Computed values

Sr2IrRhZn4 (Amm2) (shear strain of +1.12% between the [001] and [100] directions) was studied in MS0, where its electronic density of states near the Fermi level (within about 0.2 eV) equals 0.496 states/eV per atom.
Ag2CdGeTe3S (P1) (ordered P1 structure with 50% unlike-atom pairs) was studied in DFT-HSE06, where its D_calc equals 5.667 g/cm^3, its mean nearest-neighbour (NN) spacing equals 2.512 Å, its length of lattice vector a equals 7.578 Å, its unit-cell parameter b equals 7.599 Å and its lattice parameter c equals 8.745 Å.
Within DFT-PBEsol, ordered Cu2Zn0.5Cd0.5SiS2Se2 (P1) is found to have a CBM effective mass of 0.13 m_e.
Within DFT-HSE06, CrMn2Al5 (I4/mmm) (remark: doubtful) is found to have an E_f of -0.13 eV per atom.
L12 PdCu3 (-3% axial strain in the [111] direction) was studied in WC, where its volume equals 12.2 Å³ per atom. In the lab, unstrained PdCu3 (Pm-3m) shows a volume of 12.56 Å³/atom (diffraction).
NaTiHfTe4 (Cm) was studied in DFT-r2SCAN, where its E_f equals -0.96 eV per atom.
Within DFT-PBEsol, spinel ZnGa2O4 (Fd-3m) (under biaxial strain of +1% in the (001) plane) is found to have a volume of 10.5 Å³ per atom.
zinc-blende Si0.5Ge0.5 (-1% axial strain in the [001] direction) was studied in DFT-HSE06, where its D_calc equals 3.936 g/cm^3, its mean nearest-neighbour (NN) spacing equals 2.399 Å, its shortest Ge–neighbor distance in the first coordination shell equals 2.399 Å, its largest Ge–ligand distance in the first coordination shell equals 2.399 Å and its ⟨ε_⊥⟩ equals 0.286 %.
KTlHg2Sb2 (P-3m1) was studied in DFT-PBEsol, where its D_calc equals 7.744 g/cm^3, its mean nearest-neighbour (NN) spacing equals 3.054 Å, its length of lattice vector a equals 4.816 Å, its lattice parameter c equals 9.481 Å and its average of the 12 shortest interatomic distances from the K site equals 3.733 Å.
Within DFT-HSE06, LaIrNbO6 (P-31c) is found to have a calculated bandgap energy of 1.42 eV.
Within DFT-HSE06, YFe2Al2 (I4/mmm) (no spin) is found to have a calculated bandgap energy of 0.00 eV.
BaRh2Sn (P63/mmc) (-3% biaxial strain in the (10-10) plane) was studied in DFT-PBEsol (remark: doubtful: the cell may not be fully relaxed), where its volume equals 23.4 Å³ per atom.
MgHg2Zn3Te6 (P3m1) (under biaxial strain of -3.6% in the (10-10) plane) was studied in HSEsol, where its calculated bandgap energy equals 1.00 eV.
Within DFT-PBEsol, WCr2PtP (P4/mmm) is found to have an E_f of 0.59 eV per atom.
SnTiMoS6 (P3m1) was studied in r²SCAN+rVV10, where its D_calc equals 4.187 g/cm^3, its mean nearest-neighbour (NN) spacing equals 2.467 Å, its length of lattice vector a equals 3.450 Å, its lattice parameter c equals 17.50 Å and its average of the 6 shortest interatomic distances from the Ti site equals 2.430 Å.
Within DFT-PBEsol, Si5Se6 (C2/m) is found to have an electronic density of states near the Fermi level (within about 0.4 eV) of 0.339 states/eV per atom.
Within DFT-r2SCAN, Sr2HfH8 (C2/m) is found to have an E_f of -0.31 eV per atom.
ordered Cd0.5Zn0.5Se (Pmc21) was studied in DFT (LDA), where its hole effective mass (harmonic mean over directions) equals 0.170 m_e.
Within DFT-r2SCAN, tetragonal CsAuBr3 perovskite (I4/mmm) is found to have a length of lattice vector a of 7.796 Å, a lattice parameter c of 11.48 Å, a D_calc of 5.424 g/cm^3, a mean nearest-neighbour (NN) spacing of 2.763 Å, a shortest Au–neighbor distance in the first coordination shell of 2.442 Å and a largest Au–ligand distance in the first coordination shell of 2.492 Å. Experiment gives CsAuBr3 (I4/mmm) a = 7.787 Å (tetragonal distorted perovskite, single crystal, 298 K, single-crystal X-ray diffraction).
Within rev-vdW-DF2, Pd2CoSn (F-43m) is found to have a net magnetic moment μ of 0.30 Bohr magnetons per atom.
C24H12Cl4N4O2S8 (P-1) (at 0.5 GPa) was studied in HSE06+D3(BJ), where its electronic density of states near the Fermi level (within about 0.4 eV) equals 0.061 states/eV per atom.
Within DFT-HSE06, Sc3PdNi2 (P4/mmm) is found to have an electronic density of states near the Fermi level (within about 0.2 eV) of 0.493 states/eV per atom, a VRH shear modulus G of 55.32 GPa, a Hill Young's modulus E_H of 143.1 GPa, an elastic constant C11 of 209.4 GPa, an elastic constant C12 of 60.46 GPa and an elastic constant C13 of 71.17 GPa.
Ga2Al3NSb4 (R3m) was studied in MN15-L, where its electronic density of states near the Fermi level (within about 0.2 eV) equals 0.094 states/eV per atom.
Within DFT (LDA), Ga7N3As4 (R3m) (at 8 GPa) is found to have a calculated bandgap energy of 0.00 eV.
In5GaP6 (P3m1) (+2% biaxial strain in the (0001) plane) was studied in DFT-r2SCAN, where its E(ε) − E(0) equals 8.640 meV per atom and its average in-plane stress (tensile positive) equals 2.788 GPa.
V3Ta5 (P4/mmm) was studied in DFT-PBEsol, where its volume equals 15.9 Å³ per atom.
Sb4MnSe8 (R-3m) (under biaxial strain of +0.8% in the (0001) plane) was studied in SevenNet-l3i5 (machine-learned potential), where its E(ε) − E(0) equals 0.679 meV per atom and its average in-plane stress (tensile positive) equals 0.494 GPa.
Within DFT-r2SCAN, γ-TiAl (P4/mmm) (+1% axial strain in the [001] direction) is found to have a volume of 16.1 Å³ per atom.
Li3PdGa2Al3 (P-62m) was studied in DFT-HSE06, where its bulk modulus equals 70 GPa.
MnRh2Ga (Fm-3m) was studied in DFT-HSE06, where its net magnetic moment μ equals 1.19 Bohr magnetons per atom.
Within PBE0-1/3, ordered CrBr3.5Cl0.5 (Cm) (with the lattice vectors of Mo2Br7Cl) is found to have a calculated bandgap energy of 2.56 eV.
Within PET-MAD-S 1.6 (machine-learned potential), Rb2LiAuH6 (I4/mmm) is found to have an E_f of -0.17 eV per atom.